First-principles data

At the r2SCAN level, Ni3Pt4In (Pmmm) shows a theoretical bandgap energy of 0.0 eV.

According to PBEsol, Y2AlCo2Ir (C2/m) has a R at 589 nm of 58.15 %, a RI at 589 nm of 3.207, a k at 589 nm of 3.599, a RI at 193 nm of 1.346 and a k at 193 nm of 1.714.

According to PBEsol+DMFT, MnFe2Pd2Ni7 (P-4m2) has a largest long-lived d-shell local moment in the paramagnetic state of 3.765 μB and a highest instantaneous on-site magnetic moment of the d electrons of 3.884 μB.

At the HSEsol level, TaNbV2N4 (P-6m2) shows an electronic density of states near the Fermi level (within about 0.4 eV) of 0.186 states/eV per atom.

At the HSE06 level, the (11-20) surface of Hf4AuSnN2 (P-6m2) (6.5 Å film) shows an electronic density of states near the Fermi level (within about 0.2 eV) of 0.446 states/eV per atom.

According to r2SCAN, a neutral Ru-on-Pt antisite in Sc3RuPt2 (P4/mmm) (24-atom cell) has an electronic density of states near the Fermi level (within about 0.4 eV) of 0.368 states/eV per atom.

According to PBEsol, a neutral rhodium vacancy in MgRh3Zn2O8 (R-3m) (28-atom cell, from the pure elements) has a formation energy E_f of 3.0 eV.

At the MACE-MPA-0 (machine-learned potential) level, the (11-20) face of RuCu (P-6m2) (7.8 Å film) shows a surface energy γ of 2.0 J/m².

According to r2SCAN, the (11-20) face of WRuB4 (P-6m2) (7.3 Å film) has a surface energy γ of 3.2 J/m².

At the r2SCAN+rVV10 level, a two-dimensional crystal of Zr2TiPdTe8 (Pm) (2 layers) shows a cleavage energy E_cl of 0.4 J/m².

According to N12-SX, a thin (11-20)-oriented layer of KZnP (about 8 Å thick, with Rb for the outermost K) has an EA of 1.6 eV.

At the MS-PBEl level, MgPd6Ga8 (R-3) shows a theoretical bandgap energy of 0.0 eV.

According to PBEsol, CuAu5Sn4 (I4) has a theoretical bandgap energy of 0.0 eV.

At the r2SCAN level, a neutral barium antisite on the tantalum site in Ba3ScTa2O9 (P-3m1) (30-atom cell) shows an average outward displacement of the defect's nearest neighbors of 0.303 Å and a largest displacement magnitude among host-lattice atoms of 0.825 Å.

According to PBEsol, the (001) surface of TiPdP (Pnma) (7.3 Å film) has a surface energy γ of 1.9 J/m².

According to PBEsol, a thin (10-11)-oriented layer of Fe3Ga2 (about 8 Å thick, with Ru for the outermost Fe) has a net spin moment of 1.0 μB/atom.

According to PBEsol+SOC, an yttrium-for-holmium substitution in Rb2NaHoF6 (I4/m) (1 in 4) (remark: doubtful) has a total spin magnetic moment of the cell of 11.65 μB, a largest on-site spin moment of 3.748 μB and a max. abs. orbital moment on a single atom of 3.047 μB.

According to LDA, Ca2CoWO6 (Fm-3m) has a theoretical bandgap energy of 0.0 eV.

According to PET-OMat-S (machine-learned potential), a nickel-for-gold substitution (4-fold site) in BaAu2GaAl (Cmme) (1 in 12) has a substitutional energy of 0.8 eV.

At the HSE06 level, the (100) face of Cu2GeS3 (Imm2) (9.4 Å film) shows a theoretical bandgap energy of 1.0 eV. As measured, bulk Cu2GeS3 (Cc) has a band gap of 1.59 eV (exciton photoluminescence).

According to r2SCAN, ScRhIn5 (P4/mmm) has a unit-cell parameter a of 4.570 Å and a cell parameter along the c axis of 7.302 Å.

At the rev-vdW-DF2 level, a hafnium-for-niobium substitution in SrNbIr (P4/nmm) (1 in 8) (remark: doubtful: it includes the strain energy of another functional's geometry) shows a substitutional energy of -0.9 eV.

At the r2SCAN level, the (001) face of Ti5Nb2 (C2/c) (10.7 Å film) (remark: doubtful: the cells may differ in a second way, such as a distortion that only some of them made, so their differences needn't come from the stated change) shows an electronic density of states near the Fermi level (within about 0.2 eV) of 1.263 states/eV per atom.

At the HSE06 level, the (11-20) face of MgHf2C (R3m) (4.9 Å film) shows a theoretical bandgap energy of 0.0 eV.